DFT results

compound	symmetry	system	functional	remark	result	experiment
Sc3AlO6	P-3m1	-	r²SCAN	-	mean electron mass 0.77 electron masses	-
Sr3SeO6	R-3, rhombohedral	-	TM	-	mean electron mass 0.51 electron masses	-
Zn4O3S	I-42m, tetragonal	at 12 GPa	BEEF-vdW	-	volume 13 Å³ per atom	-
KAs4O6Br	P6/mmm, hexagonal	on the lattice of KAs4O6Cl	HSE	-	mean distance to the nearest neighbour 2.061 Å; mean distance from the Br site to its 24 nearest neighbours 3.723 Å	-
BiNbO4	Cmc2_1, orthorhombic	-	WC	doubtful: it includes the strain energy of another functional's geometry	energy of formation -2.2 eV per atom	-
BaCu2O2	I41/amd	-	mBEEF	-	calculated band gap 1.9 eV	-
ordered InGaTe2.5Se0.5	Cm, monoclinic	-	PBEsol+D3	doubtful: it includes the strain energy of another functional's geometry	energy of mixing from InGaSe3 and InGaTe3 in the Cmc21 structure 15.51 meV/atom	-
LuAsTe	P4/nmm, tetragonal	-	HSE	-	density of states within about 0.2 eV of the Fermi level 0.268 states/eV per atom	-
BiOF	R-3m, rhombohedral	-	PET-OMat-S (machine-learned potential)	-	volume 16 Å³ per atom	BiOF (P4/nmm): volume 14.66 Å³/atom (diffraction)
Pt3Cu	I4/mmm, tetragonal	-	r²SCAN	-	density of states within about 0.2 eV of the Fermi level 1.199 states/eV per atom; Drude plasma energy (mean over directions) 5.037 eV; Drude plasma energy (in the basal plane) 5.298 eV; Drude plasma energy (along c) 4.469 eV; resistivity times mean free path, ρλ (mean over directions) 7.664 10⁻¹⁶ Ω m²; resistivity times mean free path, ρλ (in the basal plane) 6.930 10⁻¹⁶ Ω m²	-
CoNiAgIr	Pmm2, orthorhombic	+0.5% uniaxial strain along [010]	r²SCAN	-	lowest optical phonon at the zone centre (negative if imaginary) 78.14 cm⁻¹	-
SrO2	C2/c	at 5 GPa	HSE	-	calculated smallest direct gap 4.624 eV	-
CdGePAs	R3m	-	GGA-PBEsol	-	bulk modulus 61 GPa	-
YInF6	Fm-3m, cubic	-	SevenNet-0 (machine-learned potential)	-	volume 20 Å³ per atom	-
ordered Ti4FeZn0.5Cd0.5	I4/mmm, tetragonal	+0.75% uniaxial strain along [001]	r²SCAN+rVV10	-	volume 16 Å³ per atom	-
Mg3BN3	P63/m	-	GGA-PBEsol	-	mean electron mass 0.31 electron masses	-